Calculated properties

PBE predicts that V6CuNi in Pm-3, no. 200 has a cell volume per atom of 12.9 Å3/atom.

BLYP gives Li2TaNbO6 in I4mm, no. 107 ((001) plane strained biaxially by +0.75%) an energy relative to the unstrained structure of 1.002 meV atom⁻¹ and an average in-plane normal stress (+ tensile, − compressive) of 1.882 GPa.

r²SCAN+rVV10 predicts that CuSn3O4 in P4mm, no. 99 ((001) plane strained biaxially by +1%) has a density of states within about 0.2 eV of the Fermi energy of 0.206 states/eV per atom, an energy relative to the unstrained structure of 2.097 meV atom⁻¹ and an average in-plane normal stress (+ tensile, − compressive) of 2.158 GPa.

Measurements on TiHfO4 (orthorhombic alpha-PbO2 type, disordered, Pbcn) find a formation enthalpy of -2034 kJ/mol, or -3.513 eV/atom (powder, 298 K, oxide-melt solution calorimetry with tabulated oxide enthalpies). TPSS predicts that TiHfO4 in Pmma (remark: doubtful: it includes the strain energy of another functional's geometry) has a formation energy of -3.13 eV atom⁻¹.

PET-OMat-S (machine-learned potential) gives an isolated sheet of LuNbSe4 (uniaxially strained in-plane by -0.75%, normal to a shortest lattice vector) an energy relative to the unstrained structure of 0.381 meV atom⁻¹ and an in-plane uniaxial stress (+ tensile, − compressive) of -0.397 N/m.

PET-MAD-S 1.6+D3(BJ) (machine-learned potential) gives HfGeSi4N8 in F-43m an isotropic aggregate V_P of 8.598 km/s, a transverse wave speed c_T in a polycrystalline solid of 4.850 km/s and a Debye temperature from elastic constants of 765.9 K.

LDA predicts that Sc4YN5 in R-3m, no. 166 has a cell volume per atom of 11.5 Å3/atom.

PBE+D3(BJ) gives SnCuO2 in P4mm, no. 99 (remark: doubtful) a calculated density of 5.718 g cm⁻³, a mean nearest-neighbour distance of 2.025 Å, an a-axis lattice constant of 3.830 Å, a lattice constant c of 4.242 Å and an average nearest-neighbor distance at the 4-coordinate Cu site of 1.947 Å.

GFN1-xTB (tight binding) predicts that InAl3PAs3 in Pm, no. 6 has a cell volume per atom of 22.6 Å3/atom.

PBEsol gives Fe3CoMn3 in Cm, no. 8 ((100) plane strained biaxially by +0.5%) (remark: doubtful) an a-axis lattice constant of 7.629 Å, a unit cell dimension b of 3.453 Å, a lattice constant c of 5.421 Å, a calculated density of 9.199 g cm⁻³, a mean nearest-neighbour distance of 2.403 Å and a min. Mn–1NN distance of 2.400 Å.

MACE-MPA-0 (machine-learned potential) predicts that CrTi2HfN4 in Pmmm, no. 47 ((001) plane strained biaxially by +2%) has an energy relative to the unstrained structure of 9.005 meV atom⁻¹ and an average in-plane normal stress (+ tensile, − compressive) of 7.117 GPa.

As measured, unstrained SiC (alpha, wurtzite, P63mc) has a hole mass of 1 m_e (300 K). PBEsol predicts that 27R-SiC in R3m, no. 160 (-1.6% [11-20] uniaxial strain) has a hole conductivity effective mass (directional harmonic mean) of 0.689 mₑ, an energy relative to the unstrained structure of 4.075 meV atom⁻¹ and a σ_uniaxial (tensile > 0) of -7.767 GPa.